DFT results

optB86b-vdW run on thulium oxide iodide in P4/nmm, No. 129 (remark: 4f moments left out) finished: magnetic moment per atom = 0.0 μB per atom
DFT (r2SCAN) run on Pb2Ta3S6 in R3m finished: Fermi velocity (RMS average) = 5.52 10⁵ m/s, mean in-plane plasma energy ħω_p from r²SCAN = 5.04 eV
DFT (r2SCAN) run on tungsten(V) oxytribromide in C2/m, No. 12 finished: low-frequency dielectric constant = 19
Boltzmann equation in PET-MAD, on a structure that the potential relaxed and DFT didn't run on RuAsTe in P21/c, temperature: 300 finished: relative coherence contribution to the lattice thermal conductivity at room temperature (BTE, machine-learned potential) = 1 %, four-phonon scattering fraction for heat-carrying phonons at room temperature (BTE, MLIP) = 4 %, phonon mean-free-path at a normalised accumulated thermal conductivity of 0.5 at room temperature (Peierls–Boltzmann equation, ML interatomic potential) = 77.4 nm
r²SCAN, for the best-conducting or the mean polarisation run on IrSc3C4 in Immm, No. 71 finished: energy ħω_pl of the lowest plasma resonance (highest-conductivity or mean polarisation) = 13.34 eV
DFT (r2SCAN) run on B2 InY in Pm-3m, No. 221 finished: crystallographic density D_x = 6.39 g/cc, ΔE vs. competing phases = 19 meV atom⁻¹, DOS(E_F) = 0.45 per eV per atom
DFT (r2SCAN) run on Be2ScP2 in P-3m1, No. 164 finished: room-temperature resistivity = 18 micro-ohm cm
hybrid DFT (HSE06) run on PtTlNaSe2 in Cmc21, No. 36 finished: magnetic moment per atom = 0.0 μB per atom
PET-OMAD run on anatase hafnium(IV) oxide in I41/amd, No. 141, temperature: 300 finished: κ_ph at room temperature along the most thermally conductive direction, from the BTE using a machine learning potential (MLP) = 17.38 W/(m·K), lattice thermal conductivity along the least conductive direction at room temperature (BTE, machine-learned potential) = 9.10 W/(m·K), κ_ph anisotropy ratio (max/min, 300 K, MLFF + BTE) = 1.91, Tr(κ_L)/3 of the isotope-pure crystal at room temperature from the phonon Boltzmann equation with an ML interatomic potential = 14.67 W/(m·K), MLIP-BTE average phonon linewidth normalized by frequency at room temperature = 1.6 %, phonon mean-free-path at a normalised accumulated thermal conductivity of 0.5 at room temperature (Peierls–Boltzmann equation, ML interatomic potential) = 32.8 nm
DFT (r2SCAN) run on PbYLi in Pnma, No. 62 finished: formation energy per atom = -0.7 eV per atom
r²SCAN+rVV10 run on SbNS2Cl6 in Immm, No. 71 finished: volume = 25 A^3/atom [measured: volume 26.22 Å³/atom (diffraction)]
r²SCAN+rVV10 run on BeTl2Cl4 in Pnma, No. 62 finished: lowest optic-mode frequency ω_opt,min = 21 1/cm, maximum phonon frequency ω_max at Γ (with NAC) = 584 1/cm, total width of the hyperbolic bands = 115 1/cm, lowest polar phonon frequency = 23 1/cm
HSE06+D3 run on InSeI in Pnnm finished: theoretical band-gap energy = 1.6 eV
DFT (r2SCAN) run on K2Zn(TeO3)2 in R-3m finished: magnetic moment per atom = 0.0 μB per atom
r²SCAN+rVV10 run on LuHf5CoTe2 in Amm2 finished: volume = 21 A^3/atom
DFT (r2SCAN) run on CeRu2P2 in I4/mmm (remark: the magnetic order is undecided) finished: magnetic moment per atom = 0.1 μB per atom
DFT (r2SCAN) run on Li3SnSb3Te7 in R3 finished: effective electron mass m_n* in the direction of lowest mass = 0.16 m₀, heaviest principal electron mass = 0.29 m₀, electron DOS mass = 1.90 m₀, interband spacing to the next-higher band at the electron band edge = 0.26 eV, closest approach in energy of the next band to the lowest conduction band in the vicinity of the CBM = 0.10 eV, m_h* along the lightest direction = 0.19 m₀
DFT (r2SCAN) run on Mg2ZnP2 in P3m1 finished: electronic part of the relative permittivity (ε_el) = 9.29, frequency of the softest optical mode at the Brillouin-zone center = 121 1/cm, maximum phonon frequency ω_max at Γ (with NAC) = 407 1/cm, average frequency ω_avg of the polar lattice vibrations = 169 1/cm
r²SCAN+rVV10 run on SnP2S6 in C2, No. 5 finished: formation energy per atom = -0.4 eV per atom
r²SCAN+rVV10 run on ScBaHO2 in P4/mmm, No. 123 finished: pressure coefficient of the mean refractive index = 2.20 10⁻³ per GPa, max. stress optical coefficient (SOC) = 2.89 per TPa, maximum acousto-optic figure of merit M_2 for longitudinal waves = 0.84 10⁻¹⁵ s³/kg, largest Brillouin scattering figure of merit n⁷p²/ρv = 65.0 10⁻⁹ m² s/kg
DFT (PBEsol) run on α-titanium aluminium carbide 312 finished: product λ⟨ω²⟩ of EPC constant and mean square phonon frequency = 410 meV², logarithmic average phonon frequency ω_log = 36.9 meV
hybrid DFT (HSE06) run on durangite (NaAlAsO4F) finished: theoretical band-gap energy = 6.0 eV
DFT (r2SCAN) run on In2Zr in Cmmm, No. 65 finished: volume = 22 A^3/atom
DFT (PBEsol) run on C15 Fe2Sc finished: phonon-limited resistivity along the most conductive direction at room temperature = 20.83 micro-ohm cm, average transport spin polarization P (phonon scattering only) = -36 %, magnitude of the mean spin polarization P of the phonon-limited conductivity = 36 %, maximum spin polarization of the phonon-limited current over all directions = 36 %
DFT (r2SCAN) run on CdRh3Lu2 in P4/mmm, No. 123 finished: volume = 18 A^3/atom
r²SCAN+rVV10, at 0 K, by one route run on TmAgGe2S4 in Cm, No. 8 finished: spontaneous polarisation = 45.5 μC/cm²
DFT (r2SCAN) run on filled skutterudite Fe4CeP12 finished: K_0 = 169 GPa [measured: bulk modulus 162 GPa (filled skutterudite, high-pressure X-ray diffraction)]
phonons alone in PBEsol, at 300 K run on MgPd2Be in P4/mmm finished: electron mean free path at room temperature = 25.7 nm
hybrid DFT (HSE06) run on NaW2N2F7 in Cm finished: theoretical E_g^dir = 3.89 eV
r²SCAN+rVV10 run on TaHg2OF5 in P1, No. 1 finished: volume = 17 A^3/atom
DFT (r2SCAN) run on Yb2TlGe2 in P4/mbm finished: pressure coefficient of the highest zone-center phonon frequency = 3.78 cm⁻¹ per GPa, mode Grüneisen parameter of the highest-frequency zone-center phonon = 0.85, pressure derivative of the highest Raman-active phonon frequency = 3.78 cm⁻¹ per GPa, min. mode Gruneisen parameter at Γ (wavenumbers over 50 cm⁻¹) = 0.83, bulk modulus K under hydrostatic loading = 53 GPa, highest Γ-point phonon frequency without LO–TO splitting = 234 1/cm
Boltzmann equation in PET-MAD (on a structure that the potential relaxed and DFT didn't) run on MgSnS3 in C2/m, temperature: 300 finished: phonon mean-free-path at a normalised accumulated thermal conductivity of 0.5 at room temperature (Peierls–Boltzmann equation, ML interatomic potential) = 5.5 nm